Computed values

Calculations on MgZn3HfO6 [R3m] with SevenNet-l3i5 (machine-learned potential) yield a formation energy of -2.2 eV/atom.

Calculations on triclinic Cs4SrCo3F12 [#1] with PBE+U yield a formation energy of -2.9 eV/atom.

Calculations on HfZrTi2O8 [C222] (+3% biaxial strain in the (001) plane) with PW91 (remark: doubtful) yield a hole mass (harmonic mean over directions) of 3.415 m_e.

Measurements on Au (Fm-3m) find a C44 of 42 GPa (fcc), a Poisson's ratio of 0.42, a longitudinal speed of sound of 3.39 km/s, a transverse speed of sound of 1200 m/s (293 K, hard-drawn) and a Debye temperature of 178 K (fcc, 298 K, calorimetric). With revPBE, we obtain for Au [Fm-3m] an elastic constant C44 of 24.81 GPa, a Poisson's ratio (Hill average) of 0.433, a longitudinal speed of sound in a polycrystal of 2.901 km/s, a transverse speed of sound in a polycrystal of 0.996 km/s and an elastic Debye temperature of 127.4 K.

Calculations on O3-NaScO2 (-2.4% uniaxial strain along [0001]) with DFT (PBE) yield a lowest optical phonon at the zone centre (negative if imaginary) of 172.7 cm⁻¹.

Calculations on tetragonal GeSi5 [#119] with DFT (PBEsol) yield a lattice constant a of 3.868 Å, a lattice constant c of 16.40 Å, a density of 2.883 g/cm³ and a mean distance to the nearest neighbour of 2.362 Å.

Calculations on rhombohedral HfZnO3 [#155] with hybrid DFT (HSE06) yield a calculated band gap of 5.2 eV.

Calculations on cubic AgCu2Sb [#216] (at 6 GPa) with SCAN yield a volume of 16 Å³/atom.